## MgY3C (Pm-3m)
HSE06 results
cell volume per atom: 24.9 Å³ per atom

## CdGa2Se2 (R-3m)
LDA results
cell volume per atom: 25.1 Å³ per atom

## Ti2AlN MAX phase
optB88-vdW results
cell volume per atom: 13.2 Å³ per atom

## Ba2Ag2CoO2Se2 (I4/mmm)
PET-OMat-S (machine-learned potential) results
cell volume per atom: 20.6 Å³ per atom
lab value: volume 19.85 Å³/atom (298 K, diffraction)

## CaAu2GaGe (I4mm)
r²SCAN+D3(BJ) results
cell volume per atom: 20.0 Å³ per atom

## YPd2Sn (Fm-3m), at 10 GPa
AM05 results
cell volume per atom: 17.5 Å³ per atom
lab value: YPd2Sn (Fm-3m) at ambient pressure: volume 18.96 Å³/atom (diffraction)

## ZnSiPSb (Cc), biaxially strained by +0.75% in the (001) plane
PBEsol results
cell volume per atom: 22.6 Å³ per atom

## AuPbBi (F-43m)
PBEsol results
cell volume per atom: 27.8 Å³ per atom

## Na2ThAs2 (P-3m1), +2.4% biaxial strain in the (11-20) plane
r²SCAN+SOC results
cell volume per atom: 27.3 Å³ per atom

## Pb3SnSTe3 (R3m)
PET-OMAD-S (machine-learned potential) results
cell volume per atom: 30.8 Å³ per atom

## ordered K0.25Rb0.25Li0.5I (Amm2)
r²SCAN results
cell volume per atom: 39.0 Å³ per atom

## ordered Mg0.5Hg0.5Te (P3m1), at a pressure of 3 GPa
PET-MAD-S 1.6 (machine-learned potential) results
cell volume per atom: 32.4 Å³ per atom

## ordered Sc0.75Ga0.25N (Pmmn)
r²SCAN results
cell volume per atom: 10.9 Å³ per atom

## TaNb2N3 (P-62c)
HSE06 results
cell volume per atom: 11.2 Å³ per atom

## Ag2Ga2GeO6 (C2/m), at 6 GPa
HSE06 results
cell volume per atom: 12.0 Å³ per atom

## CsNa2F3 (Immm)
PBEsol results
cell volume per atom: 17.3 Å³ per atom

## NaHgBiF6 (P3)
PBEsol results
cell volume per atom: 13.0 Å³ per atom

## HfZnAl2 (P4/mmm)
PET-OMat-S (machine-learned potential) results
cell volume per atom: 16.7 Å³ per atom

## CoPd2Ni3As3 (Amm2)
r²SCAN results
cell volume per atom: 13.1 Å³ per atom

## HfTi2SSe5 (P3m1)
rVV10 results
cell volume per atom: 23.1 Å³ per atom

## PbAg2S2 (P-3m1)
PBEsol results
cell volume per atom: 21.3 Å³ per atom

## Zn2CdGe3As6 (C2)
r²SCAN results
cell volume per atom: 23.5 Å³ per atom

## La4Ag3Zn (P4/mmm), at 8 GPa
HSE06 results
cell volume per atom: 24.7 Å³ per atom

## TiWZn4 (P4/mmm)
r²SCAN+SOC results
cell volume per atom: 14.5 Å³ per atom

## CaAuZn2Sn (I4mm)
optB88-vdW results
cell volume per atom: 21.9 Å³ per atom

## BaLaPt2Zn2 (P-3m1)
MACE-MPA-0 (machine-learned potential) results
cell volume per atom: 25.1 Å³ per atom

## TiSSe (Pnma)
r²SCAN results
cell volume per atom: 21.9 Å³ per atom

## CaAl2C2 (P-3m1), at a pressure of 8 GPa
r²SCAN results
cell volume per atom: 12.3 Å³ per atom

## Sn5GeSi3C (Cm)
HSE06 results
cell volume per atom: 24.7 Å³ per atom

## Hf2V2W3 (R-3m)
SevenNet-0 (machine-learned potential) results
cell volume per atom: 16.7 Å³ per atom

## Ba2TcH7 (Cm)
PET-OMat-S+D3(BJ) (machine-learned potential) results
cell volume per atom: 13.9 Å³ per atom

## KNO3 (R3m)
r²SCAN results
cell volume per atom: 14.9 Å³ per atom
lab value: volume 15.04 Å³/atom (123 K, diffraction)